DFT results

compound; space group; case; method; remark; result; experiment
Sc2InAlN4; P2/m; -; GGA-PBE; -; "lowest zone-centre optic mode frequency (negative when imaginary) 132.2 1/cm; ⟨ε_∞⟩ 8.521; direction-averaged n(0) 2.919"; -
orthorhombic PdRb₂Te₂; Immm; (001) in-plane biaxial strain of -1.5%; DFT-LDA; -; lowest zone-centre optic mode frequency (negative when imaginary) 42.83 1/cm; -
tetragonal mercurous chloride; I4/mmm; at the lattice parameters of HgBr; PET-OMAD-S+D3(BJ) (machine-learned potential); -; lowest zone-centre optic mode frequency (negative when imaginary) 34.35 1/cm; -
cubic lanthanum tristannide; Pm3̄m; at the lattice parameters of LaPb₃; GGA-PBEsol; -; lowest zone-centre optic mode frequency (negative when imaginary) 40.42 1/cm; -
cubic Ni₅Mn₃; Im3̄m; -; PET-OMat-S (machine-learned potential); -; lowest zone-centre optic mode frequency (negative when imaginary) -60.15 1/cm; -
CuAu-ordered GaAlN2; P-4m2; +3% biaxial strain in the (110) plane; GGA-PBEsol; -; "lowest zone-centre optic mode frequency (negative when imaginary) 244.1 1/cm; ⟨ε_∞⟩ 5.300; direction-averaged n(0) 2.302"; Al0.5Ga0.5N (alloy, P63mc): electronic permittivity = 4.4 (film, in the basal plane, infrared ellipsometry)
Ge3Si5; Cm; -0.75% uniaxial strain along [100]; GFN1-xTB (tight binding); -; lowest zone-centre optic mode frequency (negative when imaginary) 67.87 1/cm; -
tetragonal SnCaO₂; P4mm; -; PBEsol+D3(BJ); doubtful: it relaxed to a cell whose proportions differ from the given one's by over 8%; lowest zone-centre optic mode frequency (negative when imaginary) 178.5 1/cm; -
orthorhombic hafnium germanate; Cmmm; (001) in-plane biaxial strain of +3%; DFT-LDA; -; lowest zone-centre optic mode frequency (negative when imaginary) 146.3 1/cm; -
rhombohedral CdPbSeTe; R3m; at 4 GPa; GGA-PBE; -; lowest zone-centre optic mode frequency (negative when imaginary) 68.07 1/cm; -
tetragonal GdSeS; P4/nmm; -; MACE-MPA-0 (machine-learned potential); -; lowest zone-centre optic mode frequency (negative when imaginary) 64.41 1/cm; -
orthorhombic SnTaScAs; Pmmn; -; PET-OMAD-S (machine-learned potential); doubtful: it relaxed to a cell whose proportions differ from the given one's by over 8%; lowest zone-centre optic mode frequency (negative when imaginary) -69.65 1/cm; -
In3BN4; Pm; -; PET-OMat-S (machine-learned potential); -; lowest zone-centre optic mode frequency (negative when imaginary) -470.9 1/cm; -
tetragonal PdCoW₈Si₂; P422; -; SevenNet-0 (machine-learned potential); -; lowest zone-centre optic mode frequency (negative when imaginary) 61.17 1/cm; -
copper tungsten sulfide; -; free-standing 2D crystal, uniaxially strained in-plane by +4%, normal to a shortest lattice vector, remaining dimensions unchanged; GGA-PBEsol; -; lowest zone-centre optic mode frequency (negative when imaginary) 95.58 1/cm; -
hexagonal zinc oxide; P6₃mc; -; GGA-PBEsol; -; lowest zone-centre optic mode frequency (negative when imaginary) 72.54 1/cm; -
HfSeTe; -; sheet, +3.6% biaxial strain in its plane; PET-OMat-S (machine-learned potential); -; lowest zone-centre optic mode frequency (negative when imaginary) 34.23 1/cm; -
rhombohedral BiCuO₃; R3̄c; -; SevenNet-0 (machine-learned potential); -; lowest zone-centre optic mode frequency (negative when imaginary) 48.03 1/cm; -
tetragonal ordered Li₃OCl₀.₅Br₀.₅; P4/mmm; -; r2SCAN+D4; doubtful; lowest zone-centre optic mode frequency (negative when imaginary) 122.0 1/cm; -
orthorhombic ZnMg₂O₃; Pmmm; at 4.5 GPa; GGA-PBEsol; -; "lowest zone-centre optic mode frequency (negative when imaginary) 129.2 1/cm; ⟨ε_∞⟩ 3.784; direction-averaged n(0) 1.945"; -
monoclinic Al₂In₄P₅Sb; Cm; -; GFN1-xTB (tight binding); -; lowest zone-centre optic mode frequency (negative when imaginary) -37.03 1/cm; -
hexagonal Au₅Sr; P6/mmm; -; DFT-LDA; -; lowest zone-centre optic mode frequency (negative when imaginary) 43.76 1/cm; -
trigonal TiGe₃C₄; P3m1; -; PET-OMat-S (machine-learned potential); -; lowest zone-centre optic mode frequency (negative when imaginary) 97.74 1/cm; -
AlB6N4P3; Cm; -; PET-MAD-S 1.6 (machine-learned potential); doubtful: it relaxed to a cell whose proportions differ from the given one's by over 8%; lowest zone-centre optic mode frequency (negative when imaginary) 112.6 1/cm; -